Calculated properties

crystal  symmetry  case  theory  remark  theoretical electronic band gap [eV]  measured
SrPbAlNbO6  F-43m, no. 216  -  DFT-r2SCAN  -  3.41  -
ZnLaPtAu  R3m, no. 160  on the lattice of MgLaPtAu  HSE12s  -  0.00  -
Ba2Sc2O5  C2/m, no. 12  -  DFT-HSE06  -  5.23  -
Mg3Rh2Ni  Cmmm, no. 65  -  DFT-HSE06  -  0.00  -
BaInGeH  P3m1, no. 156  -  DD-RSH-CAM  -  0.65  -
Sn5SiC2  R3m  -  SG4  -  0.00  -
RbLa2TlSe4  P-6m2, no. 187  -  revPBE0  -  3.36  -
Na2LiInBr4Cl2  P1, no. 1  -  vdW-DF-cx  -  3.01  -
B3N2P  I-4m2, no. 119  -  DFT-PBEsol  -  1.11  -
tetragonal BaO2  -  -2% uniaxial strain along [100]  WC  -  2.09  -
vacancy-ordered double perovskite Cs2ZrBr6  Fm-3m, no. 225  -  PBEsol+D3(BJ)-ATM  -  2.62  Cs2ZrBr6 (Fm-3m): optical gap 3.76 eV (nanostructure, UV-visible absorption onset)
Ag2HgSiTeSe3  Pmn2_1, no. 31  -  DFT-HSE06  -  0.79  -
Zr2PdN  R-3m, no. 166  -  HSE12+SOC  -  0.00  -
CaLa2GeO  P4/mmm, no. 123  -  HSEsol+SOC  -  0.00  -
CoIn2Cu  P4/mmm, no. 123  -  DFT-HSE06  not the ground state; doubtful: it relaxed to a cell whose proportions differ from the given one's by over 8%  0.00  -
LiZnPO4  I-4, no. 82  +1% uniaxial strain along [100]  DFT-HSE06  -  6.22  -